r2SCAN run on hexagonal GaNbTiC [No. 187] finished: volume per atom = 13.9 Å^3/atom
LDA run on hexagonal indium monosulfide [No. 194], under 2 GPa finished: volume per atom = 24.0 Å^3/atom; vs measured: InS (Pnnm) at ambient pressure: volume = 23.29 Å³/atom (diffraction)
r2SCAN run on orthorhombic dicalcium aluminate [No. 46] finished: volume per atom = 11.3 Å^3/atom
MACE-MPA-0 (machine-learned potential) run on orthorhombic Ca3GeO [No. 74], +1.5% [010] uniaxial strain finished: volume per atom = 21.9 Å^3/atom; vs measured: unstrained Ca3GeO (Pm-3m): volume = 21.14 Å³/atom (diffraction)
LDA run on orthorhombic Co2Pd3 [No. 65], parallel spins finished: volume per atom = 12.8 Å^3/atom
PBE run on rhombohedral Sn2Ni7Rb4 [No. 166] finished: volume per atom = 24.7 Å^3/atom
PBEsol run on orthorhombic HgSn2SeTe2 [No. 44] finished: volume per atom = 28.0 Å^3/atom
SevenNet-0 (machine-learned potential) run on gillespite-type CrSrSi4O10 finished: volume per atom = 14.1 Å^3/atom; vs measured: volume = 13.50 Å³/atom (diffraction)
PBEsol run on rhombohedral Au4B [No. 166] finished: volume per atom = 16.0 Å^3/atom
HSE06 run on Mg2Hg2SSe3 [R3m], -0.75% uniaxial strain along [1-100] finished: volume per atom = 26.9 Å^3/atom
r2SCAN run on monoclinic Ni3Pt4Co2 [No. 12] finished: volume per atom = 13.1 Å^3/atom
r2SCAN+rVV10 run on trigonal Pd2PtCoSi5 [No. 156] finished: volume per atom = 15.1 Å^3/atom
PBEsol run on tetragonal TlFe2Se2 [No. 139] finished: volume per atom = 19.6 Å^3/atom
r2SCAN run on monoclinic AuAsSe [No. 11] finished: volume per atom = 20.8 Å^3/atom
r2SCAN run on MgZn3SSe3 [P3m1] finished: volume per atom = 22.7 Å^3/atom
r2SCAN+D3(BJ)-ATM run on hexagonal molybdenum digermanide [No. 180], -0.75% (0001) biaxial strain finished: volume per atom = 14.7 Å^3/atom; vs measured: unstrained MoGe2 (Pnma): volume = 15.65 Å³/atom (diffraction)
EAM (force field) run on tetragonal Mo4Ti3 [No. 139] finished: volume per atom = 16.3 Å^3/atom
PET-OMAD-S (machine-learned potential) run on cubic perovskite BaNbO3 [Pm-3m], -2% biaxial strain in the (110) plane finished: volume per atom = 13.3 Å^3/atom; vs measured: unstrained BaNbO3 (Pm-3m): volume = 13.18 Å³/atom (diffraction)
PBEsol run on monoclinic HgPbSe2 [No. 12] finished: volume per atom = 25.4 Å^3/atom
MACE-MPA-0 (machine-learned potential) run on rhombohedral Al6C3N2 [No. 166] finished: volume per atom = 11.5 Å^3/atom; vs measured: volume = 11.08 Å³/atom (diffraction)
PET-MAD-S 1.6+D3(BJ) (machine-learned potential) run on C7H7ClO4 [P-1] finished: volume per atom = 10.0 Å^3/atom; vs measured: volume = 10.36 Å³/atom (120 K, diffraction)
PBEsol run on Ruddlesden–Popper V2Sr3O7 [No. 139], under 3 GPa (remark: doubtful) finished: volume per atom = 11.9 Å^3/atom
MACE-MPA-0 (machine-learned potential) run on tetragonal NiTiSrAs2 [No. 119] finished: volume per atom = 20.6 Å^3/atom
rVV10 run on triclinic C16H20S2 [No. 2] (remark: doubtful: the cell isn't fully relaxed) finished: volume per atom = 9.1 Å^3/atom
PBEsol run on orthorhombic CuIr2Zr3 [No. 65], -4.5% [001] uniaxial strain finished: volume per atom = 17.1 Å^3/atom
HSE06 run on gamma-germanium(IV) nitride, -2.4% (110) biaxial strain finished: volume per atom = 9.4 Å^3/atom
revTPSS run on NaTiS2 [P-3m1], at 5 GPa finished: volume per atom = 16.8 Å^3/atom; vs measured: NaTiS2 (R-3m) at ambient pressure: volume = 17.87 Å³/atom (diffraction)
vdW-DF3-opt2 run on tetragonal Al2Ag2NiRhTi2 [No. 115] finished: volume per atom = 14.8 Å^3/atom
PBEsol run on rhombohedral germanium carbide [No. 160] finished: volume per atom = 11.9 Å^3/atom
PET-OMat-S (machine-learned potential) run on orthorhombic NbTiGe2Si2 [No. 22] finished: volume per atom = 15.4 Å^3/atom
AM05 run on trigonal Ru2SrSe6 [No. 162] finished: volume per atom = 22.2 Å^3/atom
HSE06+D3 run on tetragonal Bi3S3O2 [No. 139] finished: volume per atom = 20.4 Å^3/atom; vs measured: volume = 20.31 Å³/atom (diffraction)